{"formula": "ordered GaAs0.5Sb0.5", "sg": "P3m1, trigonal", "xc": "PET-OMAD-S (machine-learned potential)", "polycrystalline shear modulus in the Voigt-Reuss-Hill approximation [GPa]": 29.61, "isotropic Young's modulus in the Voigt–Reuss–Hill (VRH) scheme [GPa]": 74.63, "single-crystal elastic constant C11 [GPa]": 92.17, "single-crystal elastic constant C12 [GPa]": 34.30, "single-crystal elastic constant C13 [GPa]": 24.43, "single-crystal elastic constant C33 [GPa]": 116.9}
{"formula": "Ti4CN3", "sg": "Cmmm", "xc": "r2SCAN", "E_f [eV per atom]": -1.77}
{"formula": "ReTaHf2S4Se4", "sg": "C2/m, monoclinic", "xc": "r²SCAN+rVV10", "E_f [eV per atom]": -1.13}
{"formula": "InGa3N3As", "sg": "P3m1, trigonal", "xc": "PBEsol", "mean atomic volume [A^3/atom]": 14.8}
{"formula": "M-yttrium orthoniobate", "xc": "r2SCAN", "cell parameter a [Å]": 7.083, "unit cell dimension b [Å]": 10.98, "cell length c [Å]": 5.093, "crystallographic density Dx [g/cm³]": 5.527, "average nearest-neighbor distance [Å]": 1.952, "angle between the a and c axes of the conventional cell [°]": 131.8, "measured": "a = 7.645, b = 10.999, c = 5.317 Å (structure refinement by Weitzel & Schröcke, on the paper's own axes), density = 5.57 g/cm³ (β-fergusonite, calculated from cell)"}
{"formula": "Cd2Cu", "sg": "I4/mmm", "xc": "r2SCAN", "crystallographic density Dx [g/cm³]": 9.142, "average nearest-neighbor distance [Å]": 2.738, "cell parameter a [Å]": 3.063, "cell length c [Å]": 11.17, "average distance from the Cd site to its 12 nearest neighbors [Å]": 2.971}
{"formula": "AlSc3", "sg": "Pm-3m, cubic", "xc": "r2SCAN", "D(E) averaged from about 0.2 eV below to about 0.2 eV above EF [states/eV per atom]": 1.443, "mean carrier speed at the Fermi energy [10⁵ m/s]": 2.352, "isotropically averaged Drude plasma energy [eV]": 3.700, "direction-averaged ρλ [10⁻¹⁶ Ω m²]": 11.84}
{"formula": "SnAgBa", "sg": "P-6m2, hexagonal", "xc": "PBEsol", "remark": "without LO-TO splitting", "highest phonon wavenumber at q = 0 (without LO–TO splitting) [cm^-1]": 133}